Task: estimate the WC result for AgCu3Hg2Sn2Te8 [C2, #5] (remark: doubtful: it includes the strain energy of another functional's geometry).
Answer: formation energy from the elements -0.03 eV/atom

Task: estimate the r2SCAN result for InAlGa3BP6 [Cm].
Answer: formation energy from the elements -0.36 eV/atom

Q: What does HSE06 give for Sc2Te [I4/mmm]?
A: The cell volume per atom is 22.5 Å³/atom.

Q: What does PBEsol+DMFT give for a substitutional Mo impurity at the Ni site (Mo_Ni) in 2H-BaNiO3 (with 25% molybdenum)?
A: The max. long-lived d moment (PM state) is 1.790 μB and the max. instantaneous d moment is 1.866 μB.

Q: What does PBEsol give for a substitutional Fe impurity at the Ni site (Fe_Ni) (4-fold site) in polydymite (Ni3S4) (with 8.33% iron)?
A: The average DOS within approximately ±0.4 eV of the Fermi level is 0.572 states/eV per atom.

Task: estimate the HSE06 result for the (001) surface plane of AlInSe2 [C2/c, #15] (film thickness 22.1 Å).
Answer: ionization energy 5.09 eV

Q: What does GW (G0W0 from HSE06) give for CdSSeZn [P-4m2, #115]?
A: The calculated largest gap near EF is 2.289 eV and the calculated occupied-unoccupied gap is 2.289 eV.
As measured, Cd0.5Zn0.5S0.5Se0.5 (wurtzite, P63mc) has a band gap of 2.43 eV (film, 300 K, optical transmission).

Q: What does HSE06 give for MgN6Ti5 [C2/m, #12]?
A: The average DOS within approximately ±0.4 eV of the Fermi level is 0.243 states/eV per atom.